1. GeO$_{3}$Sr in Ia$\bar{3}$, #206: DFT-PBEsol bulk modulus B 116 GPa [experiment: GeO3Sr (Pm-3m): bulk modulus = 194 GPa (powder X-ray diffraction in a diamond anvil cell)]
2. Cs2PbW3O12 in R32: DFT-r2SCAN bulk modulus B 92 GPa
3. CuO$_{5}$V$_{2}$ in P$\bar{1}$, #2: r2SCAN+U bulk modulus B 105 GPa
4. RbAgZrSeS2 in Cmcm: DFT-r2SCAN bulk modulus B 36 GPa
5. Ge$_{2}$N$_{4}$PoTeZr$_{12}$ in Pmm2, #25: DFT-r2SCAN bulk modulus B 145 GPa
6. Y5RhSn4 in Cmcm: DFT-r2SCAN bulk modulus B 71 GPa
7. cubic AsB in F$\bar{4}$3m, #216: DFT-r2SCAN bulk modulus B 141 GPa [experiment: bulk modulus = 148 GPa (cubic)]
8. Sn$_{3}$Te$_{6}$Y$_{2}$ in C2/m, #12: r2SCAN+rVV10 bulk modulus B 38 GPa
9. Al$_{2}$SiZr$_{3}$ in Fddd, #70: DFT-r2SCAN bulk modulus B 123 GPa
10. Zn2(AsO4)(OH) in P-1: DFT-r2SCAN bulk modulus B 68 GPa
11. MoTc$_{2}$V$_{6}$ in I4/mmm, #139: DFT-r2SCAN bulk modulus B 235 GPa
12. O$_{9}$Ta$_{3}$Y in Pmc2$_{1}$, #26: DFT-r2SCAN bulk modulus B 130 GPa
13. Rh$_{4}$Y$_{5}$ in Pnma, #62: DFT-r2SCAN bulk modulus B 90 GPa
14. MoReIr2 in Pmm2: DFT-r2SCAN bulk modulus B 368 GPa
15. AsGe in P$\bar{3}$m1, #164: DFT-r2SCAN bulk modulus B 51 GPa
16. CaMgS$_{2}$ in I4$_{1}$/amd, #141: DFT-r2SCAN bulk modulus B 69 GPa
17. TiSb(PO4)3 in R-3: r2SCAN+U+rVV10 bulk modulus B 64 GPa
18. Cd$_{5}$S$_{4}$Se in R3m, #160: r2SCAN+rVV10 bulk modulus B 61 GPa
19. CFSc$_{2}$ in I4$_{1}$/amd, #141: DFT-r2SCAN bulk modulus B 119 GPa
20. Bi$_{2}$PbS$_{4}$ in R$\bar{3}$m, #166: DFT-r2SCAN bulk modulus B 26 GPa [experiment: Bi2PbS4 (galenobismutite, Pnma): bulk modulus = 51 GPa (single crystal, third-order Birch-Murnaghan fit to 20.9 GPa, X-ray diffraction under pressure)]
21. BN in P$\bar{6}$m2, #187: DFT-r2SCAN bulk modulus B 130 GPa [experiment: BN (c-BN, F-43m): bulk modulus = 377 GPa]
22. CTa$_{2}$ in Pbcn, #60: DFT-r2SCAN bulk modulus B 282 GPa
23. Mo$_{4}$N$_{15}$Ti$_{10}$V$_{2}$ in I4/mmm, #139: DFT-r2SCAN bulk modulus B 302 GPa
24. LiMgB3C3 in P6322: r2SCAN+rVV10 bulk modulus B 168 GPa